Simulation summary

Within LAK, Ti4Si3Ge in P2/m (at 15 GPa) is found to have a density of states within about 0.2 eV of the Fermi level of 0.480 states/eV per atom.
Li2CdSnS4 in Pmn21 (+2.4% biaxial strain in the (001) plane) was studied in DFT (PBEsol), where its lowest optical phonon at the zone centre (negative if imaginary) equals 42.52 cm⁻¹, its mean electronic relative permittivity equals 5.108 and its long-wavelength refractive index (mean over directions) equals 2.260.
Within PBE+D3(BJ), W3MoS8 in Imm2 (-1% uniaxial strain along [100]) is found to have a volume of 17.3 Å³/atom.
SnWO5 in Pm (+0.5% biaxial strain in the (001) plane) was studied in DFT (PBE) (remark: doubtful: the gap is so narrow that the bands may be inverted), where its hole mass (harmonic mean over directions) equals 2.201 m_e.
A sheet of GaTe (+4% uniaxial strain in its plane, at right angles to a shortest lattice vector) was studied in PBEsol+D3, where its hole mass (harmonic mean over directions) equals 0.348 m_e.
Within DFT (PBE), Mn3IrCu2Al6 in P2/m (at 4.5 GPa) is found to have a volume of 12.9 Å³/atom.
Within DFT-LDA, PbSnBi2 in P3m1 is found to have a density of states within about 0.2 eV of the Fermi level of 0.296 states/eV per atom.
When unstrained MgGd2Ge2 (P4/mbm) is measured, the volume is 22.77 Å³/atom (diffraction). MgGd2Ge2 in P4/mbm (+1% biaxial strain in the (100) plane) was studied in DFT (PBEsol), where its volume equals 22.5 Å³/atom.
Sb3AlB2P6 in P31m was studied in PET-MAD-S 1.6 (machine-learned potential), where its formation energy equals 0.04 eV/atom.
SbVSe4 in P-6m2 was studied in PBE+D3(BJ), where its lattice constant a equals 3.465 Å, its lattice constant c equals 12.85 Å, its density equals 6.072 g/cm³ and its mean distance to the nearest neighbour equals 2.654 Å.
Within SevenNet-l3i5 (machine-learned potential), HfTaNbN3 in I4mm (remark: doubtful: it relaxed to a cell whose proportions differ from the given one's by over 8%) is found to have a formation energy of -1.26 eV/atom.
Within vdW-DF-C09, InNbC2 in P63mc (+1.2% biaxial strain in the (11-20) plane) (remark: doubtful) is found to have a mean electron effective mass of 0.74 m_e.
Within RPBE, V2AgO4 in I41/amd (no spin) (remark: doubtful: it includes the strain energy of another functional's geometry) is found to have an energy relative to the ferromagnetic start of 333.3 meV per V atom.
Within SevenNet-0 (machine-learned potential), YNi2B2C in I4/mmm (at 15 GPa) is found to have a volume of 10.2 Å³/atom.
AsSb3STe2Se3 in Cm was studied in PBE+D3(BJ), where its mean distance from the As site to its 5 nearest neighbours equals 2.740 Å.
CdMn2ZnTe4 in R3m (-0.8% uniaxial strain along [11-20]) was studied in DFT (PBE) (remark: doubtful: the gap is so narrow that the bands may be inverted), where its hole mass (harmonic mean over directions) equals 0.166 m_e.